DFT results

PET-OMat-S (machine-learned potential) gives 24R-SiC (R3m) (-0.5% biaxial strain in the (0001) plane) a volume of 10.4 Å³ per atom. As measured, unstrained SiC (24-layer polytype, R3m) has a volume of 10.37 Å³/atom (diffraction).
SevenNet-0 (machine-learned potential) predicts that W₃MoGeSi₇ (Imm2, #44) has a volume of 13.9 Å³ per atom.
PBEsol+D3(BJ) gives Cd₂HgSe₃ (Imm2, #44) a volume of 27.5 Å³ per atom.
DFT-PBEsol predicts that In₄PAs₃ (Pmm2, #25) (+2.4% equibiaxial strain in (001)) has a volume of 28.0 Å³ per atom.